Li5PO (F-43m) by PBE+D3 => directional harmonic mean hole mass ⟨1/m_h*⟩⁻¹ 0.338 mₑ
Re2S3Se, sheet, on the lattice of W2S3Se by PBEsol+SOC => DOS within ~0.2 eV of E_F 0.331 states/eV per atom
tetragonal perovskite barium titanium oxide, +1% biaxial strain in the (100) plane by PBE0 => calculated VBM–CBM gap 4.07 eV; vs experiment: unstrained BaTiO3 (tetragonal, P4mm): band gap = 3.3 eV
SrCaTiSnO6 (No. 82), -1% biaxial strain in the (100) plane by DFT (LDA) (remark: doubtful) => directional harmonic mean hole mass ⟨1/m_h*⟩⁻¹ 2.063 mₑ
GeBiSbTe4, 2D sheet, +1% biaxial strain in its plane by DFT-PBE (remark: doubtful) => E_vac − E_CBM 5.05 eV
HfSSe (No. 156) by PBE+D3(BJ) => average volume per atom 22.9 Å3/atom
GeSi2O6 (No. 5) by DFT-PBEsol => lattice constant a 8.658 angstrom, b 4.922 angstrom, c-axis lattice parameter 5.522 angstrom, crystal density 3.173 g/cm3, nearest-neighbor distance averaged over all atoms 1.650 angstrom, interaxial angle β in the conventional cell 90.65 °
ZrTiN2 (No. 123), +1% uniaxial strain along [001], other dimensions held by DFT-PBE (remark: without LO-TO splitting) => highest-frequency Γ mode without LO–TO splitting 547 cm⁻¹
Hf2ZrTiO8 (Cmm2) by MS2 (remark: doubtful) => conduction-band effective mass 1.45 mₑ
boron monophosphide (BP) (No. 187) by rVV10 => calculated E_g (direct) 0.835 eV; vs experiment: BP (F-43m): smallest direct gap = 4.25 eV (film, photo- and electroreflectance)
In3GaSe4 (No. 156) by r²SCAN+D4 => directional harmonic mean hole mass ⟨1/m_h*⟩⁻¹ 0.213 mₑ
SnHf6Ge7 (No. 12) by vdW-DF-C09 => DOS within ~0.4 eV of E_F 0.553 states/eV per atom
fcc elemental silver by DFT (LDA) => average volume per atom 16.3 Å3/atom; vs experiment: volume = 17.05 Å³/atom (293 K, diffraction)
TaVN2 (P-6m2), P-6m2 order with 100% unlike pairs by DFT (r2SCAN) => crystal density 9.486 g/cm3, nearest-neighbor distance averaged over all atoms 2.039 angstrom
MnFePt (No. 156) by DFT-PBEsol (remark: not the ground state) => crystal density 12.63 g/cm3, nearest-neighbor distance averaged over all atoms 2.572 angstrom, lattice constant a 2.714 angstrom, c-axis lattice parameter 6.307 angstrom, Pt-site bond length averaged over the 12 nearest neighbours 2.690 angstrom
Al2AsSb (No. 160) by optB88-vdW => bulk modulus B_0 56 GPa